Compound & Space group & System & experiment & Functional & Remark & Result \\
\hline
scheelite-type BaWO4 & I41/a & -3.6% uniaxial strain along [001] & - & TPSSh & - & calculated energy band gap 5.81 eV \\
AgMn2GaSe4 & I-42m & - & - & DFT-HSE06 & not the ground state & calculated energy band gap 1.55 eV \\
YAgO3 & R-3c & - & - & DFT-PBEsol & - & minimum optical phonon frequency ω_min at the Γ point (imaginary modes negative) -143.9 cm-1; n at 589 nm 2.036; n at 193 nm 2.206; optical extinction coefficient at a wavelength of 193 nm 1.241 \\
Pb2Y2ZnW2O12 & R-3 & (0001) in-plane biaxial strain of +0.5% & - & DFT-r2SCAN & - & harmonic mean of the directional hole effective masses 0.986 mₑ; total energy per atom referenced to zero strain 0.512 meV/atom; avg. in-plane stress (+ = tension) 1.477 GPa \\
TiCo6Al6 & Immm & (001) in-plane biaxial strain of +1% & - & PBEsol+DMFT & - & calculated energy band gap 0.00 eV \\
Sr4CaHg & P4/mmm & - & - & r²SCAN+D3(BJ) & - & V/N 44.3 Å³ per atom \\
Ti3Ga7 & C2/m & - & - & MACE-MPA-0 (machine-learned potential) & without LO-TO splitting & highest optical phonon frequency at Γ 241 cm-1 \\
ordered Sn0.8Ge0.2Te & I4 & - & - & DFT-HSE06 & - & calculated energy band gap 0.72 eV \\
Ca2NiN2 & C2/m & +0.5% strain applied along the [010] axis & unstrained Ca2NiN2 (I4/mmm): volume 15.56 Å³/atom (297 K, diffraction) & r²SCAN+rVV10 & - & V/N 14.9 Å³ per atom \\
ZrSb & P213 & - & - & DFT-r2SCAN & - & N(E) within ~0.2 eV of EF 0.394 states/eV per atom; G_Hill 62.01 GPa; Young's modulus (Voigt–Reuss–Hill average) 156.7 GPa; elastic stiffness coefficient c11 218.2 GPa; elastic stiffness coefficient c12 56.24 GPa; elastic stiffness coefficient c44 51.82 GPa \\
In4Al2Sb3As3 & P-4m2 & +1.2% biaxial strain in the (001) plane & - & DFT-PBEsol & doubtful & optical extinction coefficient at a wavelength of 589 nm 1.319 \\
NbMoAl6 & P4/mmm & - & - & DFT-r2SCAN & - & K0 143 GPa \\
Fe2Al2Si & P-3m1 & - & - & DFT-PBEsol & - & elastic stiffness coefficient c33 319.4 GPa; elastic stiffness coefficient c44 90.12 GPa; ν (Hill average) 0.296; isotropic aggregate VP 7.455 km/s; transverse elastic wave velocity in the polycrystal 4.010 km/s; ΘD (elastic) 568.5 K \\
CoPd2 & C2/m & ferromagnetic order & - & HSE12s & - & magnetic moment 0.96 μB/atom \\
MgTi2C & R-3m & - & - & SevenNet-0 (machine-learned potential) & - & enthalpy of formation -0.53 eV/atom \\
NiAg2Cu2Ir2 & P1 & P1-type order, 68% pairs of dissimilar atoms & - & MACE-MPA-0 (machine-learned potential) & - & K0 158 GPa \\
Zn4AlGaO7 & P63/mmc & - & - & DFT-PBEsol & without LO-TO splitting & highest optical phonon frequency at Γ 694 cm-1 \\
LaRhTl4Si2 & P4/mmm & - & - & DFT-HSE06 & - & calculated energy band gap 0.00 eV \\
Sc4SbS3 & I4/mmm & - & - & MACE-MPA-0 (machine-learned potential) & without LO-TO splitting & highest optical phonon frequency at Γ 340 cm-1 \\
LiTlTiF6 & P312 & (0001) in-plane biaxial strain of -1.5% & - & DD-r²SCANH & - & calculated direct gap Eg,dir 7.388 eV \\
ordered GaP0.5As0.5 & Cm & (010) in-plane biaxial strain of +3% & unstrained GaP0.5As0.5 (alloy, F-43m): band gap 2.0 eV (300 K) & DFT-HSE06 & - & calculated energy band gap 1.39 eV \\
NbWMoS6 & Cm & - & - & optB88-vdW & - & calculated energy band gap 0.00 eV \\
CCl2F3I & Cmce & +1.2% strain applied along the [001] axis & - & HSE06+D3(BJ) & - & calculated energy band gap 3.30 eV \\
MgZn2WN4 & I-42m & - & - & PET-MAD-S 1.6 (machine-learned potential) & - & V/N 12.3 Å³ per atom \\
LaPt & P63/mmc & - & LaPt (Cmcm): formation enthalpy -199 kJ/mol (298 K, high temperature calorimetry) & DFT-HSE06 & - & enthalpy of formation -1.25 eV/atom \\
ordered Ba0.5Sr0.5Tl2Te2 & P2/m & - & - & N12 & - & me* 0.41 mₑ \\
K2Ag2TiS4 & P1 & - & - & DFT-r2SCAN & - & density 3.425 g/cm³; mean nearest-neighbour (NN) spacing 2.524 Å; unit cell dimension a 7.377 Å; b-axis lattice constant 8.209 Å; unit-cell parameter c 8.303 Å \\
Ru2Pt2PdMn2Ni & C2/m & - & - & r²SCAN+rVV10 & doubtful & calculated energy band gap 0.00 eV \\
cobalt disilicide & P6/mmm & - & - & RPA@r²SCAN & - & energy relative to the I4/mcm phase 690.0 meV/atom \\
InGa4AlP6 & Pmm2 & - & - & HSEsol & - & energy at which optical absorption first reaches 10 per micrometre 3.144 eV; spectral reflectance at 589 nm 28.05 %; n at 589 nm 3.252; optical extinction coefficient at a wavelength of 589 nm 0.001; n at 193 nm 1.965; optical extinction coefficient at a wavelength of 193 nm 2.697 \\
FeRhPt & I4mm & - & - & WC & not the ground state; doubtful: it includes the strain energy of another functional's geometry & enthalpy of formation -0.08 eV/atom \\
ZrPt6Cu & P4/mmm & - & - & optPBE-vdW & - & N(E) within ~0.2 eV of EF 0.877 states/eV per atom \\